{"compound": "ε-InSe", "system": "two-dimensional crystal, 2-layer", "method": "DFT (LDA)", "ionisation energy [eV]": 5.86}
{"compound": "monoclinic Al1 Ga1 N4 Y2(010) surface", "space_group": "Cm, #8", "system": "t_film = 8.7 Å", "method": "DFT-PBEsol", "ionisation energy [eV]": 3.61}
{"compound": "rhombohedral In1 O4 Sc1 Zn1(11-20) surface", "space_group": "R3m, #160", "system": "t_film = 5.2 Å", "method": "DFT-PBE", "ionisation energy [eV]": 5.38}
{"compound": "rhombohedral MoS2", "system": "two-dimensional crystal, 1L nanosheet", "experiment": "MoS2 (2H monolayer, P63/mmc): ionisation energy = 6.02 eV (monolayer, UPS)", "method": "RPBE", "ionisation energy [eV]": 5.83}
{"compound": "monoclinic Cu2GeS3(010) surface", "system": "t_film = 11.3 Å", "method": "DFT-PBE", "ionisation energy [eV]": 5.04}
{"compound": "ferruccite (NaBF4)", "system": "(001) face, t_film = 6.9 Å", "method": "DFT-PBE", "ionisation energy [eV]": 9.22}
{"compound": "tetragonal SiS2(110) surface", "space_group": "I-42d, #122", "system": "t_film = 13.3 Å", "method": "DFT-PBEsol", "ionisation energy [eV]": 6.37}
{"compound": "PbCl2-type ThS2(001) surface", "system": "t_film = 17.1 Å", "method": "DFT-PBEsol", "ionisation energy [eV]": 5.06}